First-principles data

GGA-PBEsol predicts that Mo2WTa2 in C2/m, monoclinic has a lattice constant a of 13.08 Å, a lattice constant b of 4.496 Å, a lattice constant c of 2.784 Å, a density of 15.11 g/cm³, a mean distance to the nearest neighbour of 2.733 Å and a β of the conventional cell of 98.12 °. GGA-PBE predicts that Sc5AlN6 in C2/m (-2% biaxial strain in the (001) plane) has a lattice constant a of 9.726 Å, a lattice constant b of 4.380 Å, a lattice constant c of 6.324 Å, a density of 4.345 g/cm³, a mean distance to the nearest neighbour of 2.163 Å and a shortest distance from Sc to its first shell of neighbours of 2.172 Å. Measurements on CuGa2 (P4/mmm) find a = 2.83, c = 5.84 Å (tetragonal, 3-atom cell). LDA gives θ-CuGa2 in P4/mmm a lattice constant a of 2.789 Å, a lattice constant c of 5.663 Å, a density of 7.652 g/cm³, a mean distance to the nearest neighbour of 2.487 Å, a shortest distance from Ga to its first shell of neighbours of 2.460 Å and a longest distance from Ga to its first shell of neighbours of 2.789 Å. rev-vdW-DF2 predicts that FeBN2 in P-3m1 (at 8 GPa) has a lattice constant a of 2.569 Å, a lattice constant c of 12.07 Å, a density of 4.556 g/cm³ and a mean distance to the nearest neighbour of 1.614 Å. r²SCAN gives Ru9Mo in P-6m2, hexagonal a lattice constant a of 2.715 Å, a lattice constant c of 21.46 Å, a density of 12.19 g/cm³, a mean distance to the nearest neighbour of 2.647 Å, a shortest distance from Ru to its first shell of neighbours of 2.631 Å and a longest distance from Ru to its first shell of neighbours of 2.723 Å. GGA-PBEsol gives MoBiCrSb3 in Pm, monoclinic (+2.4% uniaxial strain parallel to [100]) a lattice constant a of 6.327 Å, a lattice constant b of 3.221 Å, a lattice constant c of 6.920 Å, a density of 8.508 g/cm³, a mean distance to the nearest neighbour of 2.731 Å and a shortest distance from Mo to its first shell of neighbours of 2.704 Å. GGA-PBEsol gives GaAl3S4 in I-42m a lattice constant a of 7.360 Å, a lattice constant c of 5.802 Å, a density of 2.947 g/cm³, a mean distance to the nearest neighbour of 2.428 Å, a shortest distance from S to its first shell of neighbours of 2.267 Å and a longest distance from S to its first shell of neighbours of 2.291 Å. GGA-PBEsol predicts that GaIn2Te2Se in P3m1, trigonal (-4.5% (0001) biaxial strain) has a lattice constant a of 4.029 Å, a lattice constant c of 10.73 Å, a density of 6.977 g/cm³, a mean distance to the nearest neighbour of 2.895 Å, a shortest distance from In to its first shell of neighbours of 2.859 Å and a longest distance from In to its first shell of neighbours of 3.042 Å. GGA-PBEsol gives Cd2SeTe in R3m, rhombohedral (-2.4% (0001) biaxial strain) a lattice constant a of 4.343 Å, a lattice constant c of 22.27 Å, a density of 5.908 g/cm³, a mean distance to the nearest neighbour of 2.662 Å, a shortest distance from Cd to its first shell of neighbours of 2.621 Å and a longest distance from Cd to its first shell of neighbours of 2.799 Å. GGA-PBEsol predicts that ZnCdCs2O3 in Pc, monoclinic (+2% (100) biaxial strain) has a lattice constant a of 6.201 Å, a lattice constant b of 6.640 Å, a lattice constant c of 7.096 Å, a density of 6.197 g/cm³, a mean distance to the nearest neighbour of 2.268 Å and a shortest distance from Cs to its first shell of neighbours of 2.791 Å. GGA-PBE gives GaIn3P3As in Pm, monoclinic a lattice constant a of 7.234 Å, a lattice constant b of 4.168 Å, a lattice constant c of 7.250 Å, a density of 4.691 g/cm³ and a mean distance to the nearest neighbour of 2.503 Å. GGA-PBEsol gives MoCrCN in P-6m2, hexagonal (pressurized to 8 GPa) a lattice constant a of 2.745 Å, a lattice constant c of 10.78 Å, a density of 8.209 g/cm³, a mean distance to the nearest neighbour of 2.042 Å, a shortest distance from C to its first shell of neighbours of 2.015 Å and a longest distance from C to its first shell of neighbours of 2.146 Å. In experiments on PdCoO2 (R-3m), a = 2.83, c = 17.743 Å (delafossite). GGA-PBE predicts that delafossite PdCoO2 in R-3m has a lattice constant a of 2.861 Å, a lattice constant c of 17.85 Å, a density of 7.769 g/cm³, a mean distance to the nearest neighbour of 1.937 Å, a shortest distance from Pd to its first shell of neighbours of 2.012 Å and a longest distance from Pd to its first shell of neighbours of 2.012 Å. GGA-PBEsol gives a sheet of ZrSnSe4 (+2% uniaxial strain in its plane, at right angles to a shortest lattice vector) a lattice constant a of 3.694 Å, a lattice constant b of 6.833 Å, a mean distance to the nearest neighbour of 2.684 Å, a height between the outermost atoms of 3.173 Å, a shortest distance from Zr to its first shell of neighbours of 2.674 Å and a longest distance from Zr to its first shell of neighbours of 2.733 Å. PBE+D3(BJ) predicts that NbWMo2S8 in P3m1 (+2.25% biaxial strain in the (0001) plane) has a lattice constant a of 3.258 Å, a lattice constant c of 23.86 Å, a density of 5.489 g/cm³, a mean distance to the nearest neighbour of 2.433 Å, a shortest distance from S to its first shell of neighbours of 2.423 Å and a longest distance from S to its first shell of neighbours of 2.456 Å. PBE+D3(BJ) gives TaSTe in P-6m2 a lattice constant a of 3.374 Å, a lattice constant c of 13.05 Å, a density of 8.792 g/cm³ and a mean distance to the nearest neighbour of 2.639 Å. GGA-PBE predicts that CoFeB2 in P2_1/m, monoclinic (+3% uniaxial strain parallel to [100]) has a lattice constant a of 4.079 Å, a lattice constant b of 2.982 Å, a lattice constant c of 5.217 Å, a density of 7.139 g/cm³, a mean distance to the nearest neighbour of 1.962 Å and a shortest distance from B to its first shell of neighbours of 1.804 Å. GGA-PBE gives Al5Cu3 in Pm, monoclinic a lattice constant a of 4.580 Å, a lattice constant b of 2.791 Å, a lattice constant c of 9.211 Å, a density of 4.665 g/cm³, a mean distance to the nearest neighbour of 2.633 Å and a β of the conventional cell of 100.3 °. When AlNi3 (L12, Pm-3m) at ambient pressure is measured, the density is 7.4 g/cm³. When AlNi3 (γ', Pm-3m) at ambient pressure is measured, a = 3.57 Å. GGA-PBEsol gives L12 AlNi3 (pressurized to 12 GPa) a lattice constant a of 3.458 Å, a density of 8.156 g/cm³, a mean distance to the nearest neighbour of 2.445 Å, a shortest distance from Ni to its first shell of neighbours of 2.445 Å, a longest distance from Ni to its first shell of neighbours of 2.445 Å and a change in volume of -5.119 %. As measured, TaYO4 (M' monoclinic, P2/c) has a density of 7.55 g/cm³ (lightly doped phosphor). As measured, TaYO4 (P2/c) has a = 5.11, c = 5.292 Å (XRD, on the paper's own axes). GGA-PBEsol predicts that M'-type TaYO4 (+1% (100) biaxial strain) has a lattice constant a of 5.072 Å, a lattice constant b of 5.476 Å, a lattice constant c of 5.339 Å, a density of 7.531 g/cm³, a mean distance to the nearest neighbour of 1.981 Å and a shortest distance from O to its first shell of neighbours of 1.877 Å. GGA-PBEsol gives WVN2 in Pmm2, orthorhombic a lattice constant a of 2.745 Å, a lattice constant b of 2.801 Å, a lattice constant c of 4.824 Å, a density of 11.76 g/cm³, a mean distance to the nearest neighbour of 2.106 Å and a shortest distance from V to its first shell of neighbours of 2.101 Å. Measurements on unstrained Y2Si2O7 (γ, P21/c) find a density of 4.04 g/cm³ (theoretical (X-ray) density). GGA-PBEsol predicts that γ-Y2Si2O7 (-2.25% (001) biaxial strain) has a lattice constant a of 4.602 Å, a lattice constant b of 10.57 Å, a lattice constant c of 5.708 Å, a density of 4.165 g/cm³, a mean distance to the nearest neighbour of 1.734 Å and a shortest distance from O to its first shell of neighbours of 1.622 Å. Experiment gives unstrained NiMnO3 (ilmenite, R-3) a = 4.905 Å (298 K). GGA-PBE gives ilmenite-type NiMnO3 in R-3, rhombohedral (+1.5% uniaxial strain parallel to [1-100]) (remark: not the ground state) a lattice constant a of 5.010 Å, a lattice constant c of 13.60 Å, a density of 5.504 g/cm³, a mean distance to the nearest neighbour of 1.938 Å, a shortest distance from Mn to its first shell of neighbours of 1.917 Å and a longest distance from Mn to its first shell of neighbours of 1.956 Å. Experiment gives BaCrF5 (P212121) a = 4.947 Å (X-ray powder diffraction, on the paper's own axes). PBE+U predicts that BaCrF5 in P212121 has a lattice constant a of 5.187 Å, a lattice constant b of 5.805 Å and a lattice constant c of 14.10 Å.